tetragonal lanthanum oxychloride (space group P4/nmm) | DD-r²SCANH with spin-orbit coupling | calculated band gap E_g 6.67 eV
LiZnAlF6 (space group P-31c) | HSE06 | calculated band gap E_g 8.57 eV
RbAlO2 (space group I-42d) | GW (G0W0 from r²SCAN) | calculated band gap E_g 7.08 eV
zinc-blende boron phosphide (space group F-43m) | GW (G0W0 from r²SCAN) | calculated band gap E_g 2.14 eV [lab value: band gap = 2.1 eV]
niobium dioxide chloride (space group P21/m) | r²SCAN+rVV10 | calculated band gap E_g 2.97 eV
ZrIrSb (space group F-43m) | HSE06 | calculated band gap E_g 2.09 eV [lab value: optical gap = 1.9 eV (diffuse reflectance)]
RaBa3O4 (space group Pm-3m) | HSE06 | calculated band gap E_g 3.12 eV
quartz-type aluminum arsenate | GW (G0W0 from r²SCAN) | calculated band gap E_g 8.00 eV
Ba3HfTi2O9 (space group P-3m1) | r²SCAN+rVV10 | calculated band gap E_g 2.61 eV
Pb6O(BO3)3Br (space group Pbcm) | HSE06 | calculated band gap E_g 3.91 eV
orthorhombic lanthanum indate (space group Pnma) | r²SCAN | calculated band gap E_g 3.50 eV
BiHg4S2Cl5 (space group P21) | HSE06+D3 | calculated band gap E_g 3.31 eV [lab value: band gap = 2.52 eV (powder, diffuse reflectance)]
zircon (ZrSiO4) | HSE06 | calculated band gap E_g 6.45 eV [lab value: band gap = 6.5 eV (body-centred tetragonal, approximate)]
cesium nitrite (space group Imm2) | HSE06 | calculated band gap E_g 4.38 eV
BaMo3P3 (space group P63/m) | PBE | calculated band gap E_g 0.00 eV
Pb3Br7 (space group C2/m) | HSE06 | calculated band gap E_g 2.97 eV